DFT results

We ran HSE on Ti$_2$HfC$_2$N(11$\bar{2}$0) [P3m1] (6.2 Å thick) and found that its computed E$_{gap}$ is 0.00 eV.
We ran DFT-LDA on Al$_3$Cu$_3$Ag(11$\bar{2}$0) [R3m] (5.5 Å thick) and found that its computed E$_{gap}$ is 0.00 eV.
We ran GGA-PBEsol on Li$_3$Co$_2$Ti$_2$Hf [Ama2] and found that its computed E$_{gap}$ is 0.00 eV.
When V$_2$Ti [I4/mmm] is calculated with r2SCAN+D3(BJ)-ATM, the computed E$_{gap}$ is 0.00 eV.
When Y2TaNbN4O2 [C2] is calculated with r²SCAN, the computed E$_{gap}$ is 1.62 eV.
We ran HSE12s on AuIn4Sb [R-3m] and found that its computed E$_{gap}$ is 0.00 eV.
When Al$_3$Ga$_2$PdMg$_3$(10$\bar{1}$0) [P$\bar{6}$2m] (17.8 Å thick) is calculated with HLE17, the computed E$_{gap}$ is 0.00 eV.
When the (001) surface of FeZn2 [Cmcm] (12.6 Å film) is calculated with HSE, the computed E$_{gap}$ is 0.00 eV.
We ran WC on AgZnCuY$_3$ [I4/mmm] and found that its computed E$_{gap}$ is 0.00 eV.
When Sn$_2$Au$_3$Pd$_2$(110) [C2/m] (9.8 Å thick) is calculated with vdW-DF3-opt2, the computed E$_{gap}$ is 0.00 eV.
When PtSbSe(11$\bar{2}$0) [P3m1] (3.9 Å thick) is calculated with BEEF-vdW, the computed E$_{gap}$ is 0.00 eV.
We ran rev-vdW-DF2 on Al2SiO5 [Cmcm] and found that its computed E$_{gap}$ is 5.75 eV. When Al2SiO5 (Pnma) is measured, the band gap is 9.1 eV (single crystal, XPS valence edge plus core-level electron energy loss onset).
When the (10-10) surface of Sc4PdCu2Ga [R-3m] (6.6 Å film) is calculated with GGA-PBEsol, the computed E$_{gap}$ is 0.00 eV.
When PtK$_2$As$_2$(100) [Cmcm] (6.3 Å thick) is calculated with HSE, the computed E$_{gap}$ is 0.83 eV.
When C14 Laves phase Tc$_2$Sc is calculated with HSE, the computed E$_{gap}$ is 0.00 eV. Experiment gives it a band gap of 0 eV (a metal, no gap).
We ran HSE on BiInSc$_4$N$_2$(11$\bar{2}$0) [P$\bar{6}$m2] (8.2 Å thick) and found that its computed E$_{gap}$ is 0.00 eV.
We ran HSE on VMn$_2$S$_4$(110) [C2/m] (9.2 Å thick) and found that its computed E$_{gap}$ is 0.00 eV.
We ran HSE on CuAuV$_4$C$_2$ [P$\bar{6}$m2] and found that its computed E$_{gap}$ is 0.00 eV.
When Pb$_3$Sn$_4$GeSe$_2$Te$_6$ [Pm] is calculated with HSE, the computed E$_{gap}$ is 0.51 eV.
When BiSbTe$_3$ [P2$_1$/m] is calculated with HSE06@PBE, the computed E$_{gap}$ is 0.61 eV.
When ZnTi$_3$C [R$\bar{3}$m] is calculated with HISS, the computed E$_{gap}$ is 0.00 eV.
When ZnHg$_3$CdTe$_5$(11$\bar{2}$0) [R3m] (6.8 Å thick) is calculated with HSE, the computed E$_{gap}$ is 1.71 eV.
When Co2NiTe6 [P-31m] is calculated with r²SCAN, the computed E$_{gap}$ is 0.00 eV.
We ran HSE12 on Al$_2$In$_3$P$_4$As [Imm2] and found that its computed E$_{gap}$ is 2.23 eV.